Calculated properties

WSi (space group P4/nmm)
functional: DFT (PBEsol)
elastic constant C13: 176.4 GPa
elastic constant C33: 442.2 GPa
elastic constant C44: 218.4 GPa
Poisson's ratio (Hill average): 0.226
longitudinal speed of sound in a polycrystal: 6.194 km/s
transverse speed of sound in a polycrystal: 3.686 km/s

IrNi8 (space group I4/mmm)
functional: DFT (PBEsol)
elastic constant C13: 193.0 GPa
elastic constant C33: 328.8 GPa
elastic constant C44: 152.7 GPa
largest spin moment on one atom: 0.702 μB
Poisson's ratio (Hill average): 0.301
longitudinal speed of sound in a polycrystal: 5.874 km/s

Hf3Co4Al (space group R-3m)
functional: HSE06 hybrid DFT
elastic constant C13: 54.47 GPa
elastic constant C33: 255.0 GPa
elastic constant C44: 85.54 GPa
largest spin moment on one atom: 1.521 μB
Poisson's ratio (Hill average): 0.195
longitudinal speed of sound in a polycrystal: 4.820 km/s

Ti4VSn3 (space group I4/mmm)
functional: DFT (PBEsol)
elastic constant C13: 90.01 GPa
elastic constant C33: 165.7 GPa
elastic constant C44: 69.88 GPa
largest spin moment on one atom: 0.402 μB
Poisson's ratio (Hill average): 0.347

MnCo2Pt9 (space group P4/mmm)
functional: r2SCAN meta-GGA
elastic constant C13: 189.5 GPa
elastic constant C33: 331.8 GPa
elastic constant C44: 115.8 GPa
largest spin moment on one atom: 4.142 μB
Poisson's ratio (Hill average): 0.323
longitudinal speed of sound in a polycrystal: 4.483 km/s

HfZrCoSi2 (space group I-4m2)
functional: DFT-LDA
elastic constant C13: 125.2 GPa
elastic constant C33: 246.3 GPa
elastic constant C44: 18.97 GPa
largest spin moment on one atom: 0.498 μB
magnetocrystalline anisotropy (positive for an easy axis): 0.046 meV/atom
magnetocrystalline anisotropy per volume (positive for an easy axis): 0.464 MJ/m³

ScMn2Al4 (space group I4/mmm), cell parameters taken from ScMn2Ga4
functional: r2SCAN meta-GGA
elastic constant C13: 13.50 GPa
elastic constant C33: 221.2 GPa
elastic constant C44: 61.66 GPa
largest spin moment on one atom: 3.013 μB
Poisson's ratio (Hill average): 0.176
longitudinal speed of sound in a polycrystal: 6.790 km/s

SrCoNi3O8 (space group R-3m)
functional: DFT (PBEsol)
elastic constant C13: 42.52 GPa
elastic constant C33: 118.8 GPa
elastic constant C44: 21.51 GPa
largest spin moment on one atom: 0.226 μB
Poisson's ratio (Hill average): 0.315
longitudinal speed of sound in a polycrystal: 5.711 km/s

Co8Pt (space group I4/mmm), cell parameters taken from Co8Ni
functional: r2SCAN meta-GGA
elastic constant C13: 218.7 GPa
elastic constant C33: 362.6 GPa
elastic constant C44: 172.2 GPa
largest spin moment on one atom: 1.926 μB
Poisson's ratio (Hill average): 0.301
longitudinal speed of sound in a polycrystal: 6.118 km/s

PtPdZnGa (space group P4mm)
functional: r2SCAN meta-GGA
elastic constant C13: 155.8 GPa
elastic constant C33: 207.0 GPa
elastic constant C44: 62.52 GPa
Poisson's ratio (Hill average): 0.366
longitudinal speed of sound in a polycrystal: 4.413 km/s
transverse speed of sound in a polycrystal: 2.029 km/s

LiAgIn2Se4 (space group I-4)
functional: r2SCAN meta-GGA
elastic constant C13: 35.91 GPa
elastic constant C33: 53.00 GPa
elastic constant C44: 20.95 GPa
Poisson's ratio (Hill average): 0.343
longitudinal speed of sound in a polycrystal: 3.440 km/s
transverse speed of sound in a polycrystal: 1.681 km/s

Pb2GeI6 (space group R-3m)
functional: rVV10
elastic constant C13: 12.13 GPa
elastic constant C33: 25.44 GPa
elastic constant C44: 8.03 GPa
Poisson's ratio (Hill average): 0.299

yttrium oxychloride (space group R-3m)
functional: rev-vdW-DF2
elastic constant C13: 15.57 GPa
elastic constant C33: 38.96 GPa
elastic constant C44: 8.85 GPa
Poisson's ratio (Hill average): 0.284

IrPd2 (space group I4/mmm), cell parameters taken from CoPd2
functional: r2SCAN meta-GGA
elastic constant C13: 277.9 GPa
elastic constant C33: 420.6 GPa
elastic constant C44: 153.6 GPa
Poisson's ratio (Hill average): 0.341
longitudinal speed of sound in a polycrystal: 5.475 km/s
transverse speed of sound in a polycrystal: 2.691 km/s

Al3PAsSb (space group P3m1)
functional: DFT (PBEsol)
elastic constant C13: 36.49 GPa
elastic constant C33: 134.9 GPa
elastic constant C44: 31.40 GPa
Poisson's ratio (Hill average): 0.272
Vickers hardness (empirical estimate): 5.494 GPa
longitudinal speed of sound in a polycrystal: 5.724 km/s

RbBeAs (space group P63/mmc)
functional: r2SCAN meta-GGA
elastic constant C13: 8.31 GPa
elastic constant C33: 75.03 GPa
elastic constant C44: 19.54 GPa
Poisson's ratio (Hill average): 0.197
longitudinal speed of sound in a polycrystal: 4.660 km/s
transverse speed of sound in a polycrystal: 2.864 km/s

Mn2Fe3Ni5 (space group P4/mmm)
functional: r2SCAN meta-GGA
remark: doubtful: it relaxed to a cell whose proportions differ from the given one's by over 8%
elastic constant C13: 159.0 GPa
elastic constant C33: 245.1 GPa
elastic constant C44: 111.2 GPa
largest spin moment on one atom: 3.687 μB
Poisson's ratio (Hill average): 0.321
longitudinal speed of sound in a polycrystal: 5.726 km/s

AuAg (space group I41/amd), relaxed from the Fddd structure
functional: DFT (PBEsol)
elastic constant C13: 136.0 GPa
elastic constant C33: 170.2 GPa
elastic constant C44: 53.27 GPa
energy relative to the I41/amd structure: 0.000 meV/atom
Poisson's ratio (Hill average): 0.392
longitudinal speed of sound in a polycrystal: 3.562 km/s

CdAlPS (space group R3m)
functional: r2SCAN meta-GGA
elastic constant C13: 46.76 GPa
elastic constant C33: 149.0 GPa
elastic constant C44: 27.94 GPa
Poisson's ratio (Hill average): 0.309
longitudinal speed of sound in a polycrystal: 5.654 km/s
transverse speed of sound in a polycrystal: 2.973 km/s

CdGeAs2 (space group P-4m2)
functional: DFT (PBEsol)
elastic constant C13: 48.79 GPa
elastic constant C33: 88.87 GPa
elastic constant C44: 32.64 GPa
Poisson's ratio (Hill average): 0.336
longitudinal speed of sound in a polycrystal: 4.006 km/s
transverse speed of sound in a polycrystal: 1.993 km/s
experiment: CdGeAs2 (I-42d): Poisson's ratio = 0.315, longitudinal speed of sound = 3.78 km/s

Be2CuScTe4 (space group I-42m)
functional: r2SCAN meta-GGA
elastic constant C13: 45.27 GPa
elastic constant C33: 87.99 GPa
elastic constant C44: 21.32 GPa
Poisson's ratio (Hill average): 0.338
longitudinal speed of sound in a polycrystal: 3.981 km/s
transverse speed of sound in a polycrystal: 1.968 km/s

NbCu2 (space group I4/mmm)
functional: HSE06 hybrid DFT
elastic constant C13: 120.3 GPa
elastic constant C33: 190.1 GPa
elastic constant C44: 90.96 GPa
Poisson's ratio (Hill average): 0.371
longitudinal speed of sound in a polycrystal: 4.852 km/s
transverse speed of sound in a polycrystal: 2.198 km/s

ScB4N5 (space group I-4)
functional: DFT (PBEsol)
elastic constant C13: 210.9 GPa
elastic constant C33: 524.0 GPa
elastic constant C44: 170.0 GPa
Poisson's ratio (Hill average): 0.291
longitudinal speed of sound in a polycrystal: 11.57 km/s
transverse speed of sound in a polycrystal: 6.287 km/s

Ti2SiN (space group R-3m)
functional: DFT (PBEsol)
elastic constant C13: 124.0 GPa
elastic constant C33: 346.4 GPa
elastic constant C44: 31.39 GPa
Poisson's ratio (Hill average): 0.371
longitudinal speed of sound in a polycrystal: 7.364 km/s
transverse speed of sound in a polycrystal: 3.340 km/s

VIr3 (space group I4/mmm)
functional: DFT (PBEsol)
elastic constant C13: 232.8 GPa
elastic constant C33: 586.2 GPa
elastic constant C44: 263.3 GPa
Poisson's ratio (Hill average): 0.247
longitudinal speed of sound in a polycrystal: 5.775 km/s
transverse speed of sound in a polycrystal: 3.349 km/s

MnIr2Al4 (space group R-3m)
functional: r2SCAN meta-GGA
elastic constant C13: 85.21 GPa
elastic constant C33: 299.0 GPa
elastic constant C44: 73.11 GPa
largest spin moment on one atom: 3.617 μB
Poisson's ratio (Hill average): 0.283
longitudinal speed of sound in a polycrystal: 5.690 km/s

Sr3Mg2Ag2P4 (space group P-3m1)
functional: r2SCAN meta-GGA
elastic constant C13: 28.87 GPa
elastic constant C33: 94.52 GPa
elastic constant C44: 39.96 GPa
Poisson's ratio (Hill average): 0.219
longitudinal speed of sound in a polycrystal: 5.274 km/s
transverse speed of sound in a polycrystal: 3.164 km/s

ReMo3S7Se (space group P3m1)
functional: rVV10
elastic constant C13: 15.57 GPa
elastic constant C33: 57.99 GPa
elastic constant C44: 14.76 GPa
largest spin moment on one atom: 0.422 μB
Poisson's ratio (Hill average): 0.260

MoCo5Si4 (space group P4/mmm)
functional: DFT (PBEsol)
elastic constant C13: 238.2 GPa
elastic constant C33: 289.8 GPa
elastic constant C44: 107.1 GPa
largest spin moment on one atom: 0.502 μB
Poisson's ratio (Hill average): 0.363
longitudinal speed of sound in a polycrystal: 6.740 km/s

Cs2La2TeSe3 (space group P3m1)
functional: optPBE-vdW
elastic constant C13: 19.02 GPa
elastic constant C33: 51.74 GPa
elastic constant C44: 17.34 GPa
Poisson's ratio (Hill average): 0.268
longitudinal speed of sound in a polycrystal: 3.268 km/s
transverse speed of sound in a polycrystal: 1.839 km/s

UPd2Al3 (space group P6/mmm)
functional: PBEsol+D3(BJ)-ATM
remark: not the ground state
elastic constant C13: 90.21 GPa
elastic constant C33: 286.3 GPa
elastic constant C44: 84.71 GPa
largest spin moment on one atom: 1.891 μB
Poisson's ratio (Hill average): 0.271
longitudinal speed of sound in a polycrystal: 5.292 km/s
experiment: ordered moment = 0.85 μB (hexagonal, for U)

digadolinium carbide (space group R-3m)
functional: HSE06 hybrid DFT
elastic constant C13: 17.18 GPa
elastic constant C33: 66.11 GPa
elastic constant C44: 13.20 GPa
largest spin moment on one atom: 7.175 μB
Poisson's ratio (Hill average): 0.270
longitudinal speed of sound in a polycrystal: 3.398 km/s